Simulation summary

Crystal & Symmetry & Case & Functional & Remark & Magnetic moment [μB/atom] & experiment \\
\hline
orthorhombic Ta2CrC3 & Immm & - & revPBE & - & 0.4 & - \\
rhombohedral GdOF & R-3m & - & LDA & - & 2.3 & - \\
V2SSe3 & P3m1 & on the lattice of Nb2SSe3 & HSE & - & 0.3 & - \\
CuZn2O3 & P3m1 & - & r²SCAN & - & 0.2 & - \\
cubic TiAl3N4 & Pm-3m & on the lattice of TiGa3N4 & GGA-PBE & - & 0.0 & - \\
hexagonal NdIr3B2 & P6/mmm & +2.4% uniaxial strain along [11-20] & GGA-PBEsol & - & 0.6 & - \\
Mn2AlB2 MAB phase & - & - & GGA-PBE & - & 0.2 & - \\
tetragonal PtPdNi2 & I4/mmm & on the lattice of CoPdNi2 & WC & - & 0.5 & - \\
rhombohedral FeGaO3 & R32 & - & AM05 & - & 0.0 & FeGaO3 (orthorhombic Pc2_1n, Pna21): saturation moment per atom 0.09 μB (ceramic, 5 K, vibrating sample magnetometry) \\
ReSSe & - & sheet, on the lattice of WSSe & r²SCAN & - & 0.3 & - \\
monoclinic NaVS2 & C2/m & +3% biaxial strain in the (001) plane & GGA-PBE & - & 0.0 & - \\
tetragonal CrFeHgZn & P4mm & at 2 GPa & MS2 & not the ground state & 1.5 & - \\
monoclinic Sr3InMnO6 & C2/c & - & r²SCAN & - & 0.4 & - \\
TiAu2 & I4/mmm & +0.8% biaxial strain in the (001) plane & LDA & - & 0.0 & - \\
cubic La2VMnS6 & Fm-3m & - & GGA-PBEsol & not the ground state & 0.5 & - \\
K3YNi2O6 & Pnnm & - & PBE+U & - & 0.0 & - \\
tetragonal Ba2FeNbO6 & P4/mmm & +3% biaxial strain in the (001) plane, other dimensions held & GGA-PBE & - & 0.4 & - \\
tetragonal FeNi2Ge & P4/mmm & +2% biaxial strain in the (001) plane & LDA (VWN) & not the ground state & 0.6 & - \\
tetragonal Ba2RuSnO6 & P4/mmm & +2% uniaxial strain along [100] & HSE & - & 0.2 & - \\
orthorhombic FeNiB & Ima2 & - & LDA & - & 0.6 & - \\
Fe2GaB2 & Cmmm & - & r²SCAN & - & 0.6 & - \\
monoclinic FeV2NbO8 & C2/m & - & GGA-PBE & not the ground state & 0.4 & - \\
Ni & Fm-3m & spins alternating (111) planes & WC & - & 0.0 & Ni (Fm-3m): saturation moment per atom 0.606 μB (extrapolated to 0 K) \\
hexagonal Fe2SeTe & P-6m2 & - & rSCAN & - & 1.2 & - \\
rhombohedral CrFeO3 & R3c & +2% biaxial strain in the (0001) plane, other dimensions held & LDA+U & - & 0.0 & - \\
monoclinic HfTiV2O8 & Pm & - & PBE+U & - & 0.2 & - \\
CsCl-type VFe & - & -1.5% biaxial strain in the (001) plane, other dimensions held & revPBE & - & 0.4 & unstrained VFe (CuZn type, Pm-3m): saturation moment per atom 0.49 μB (0 K, ordered state) \\
CuAu-I-type PtMn & - & +4.5% shear strain between [100] and [001] & GGA-PBEsol & - & 0.0 & - \\
hexagonal FeRhGe & P-62m & +4.5% shear strain between [11-20] and [1-100] & LAK & - & 1.0 & - \\
orthorhombic Na3Li2FeO4 & Pmn2_1 & - & PBE+U & - & 0.5 & - \\
rhombohedral NiGa2O4 & R3m & +2.25% uniaxial strain along [0001] & GGA-PBEsol & - & 0.0 & - \\
monoclinic MnNiP2S6 & C2 & - & rSCAN & - & 0.3 & - \\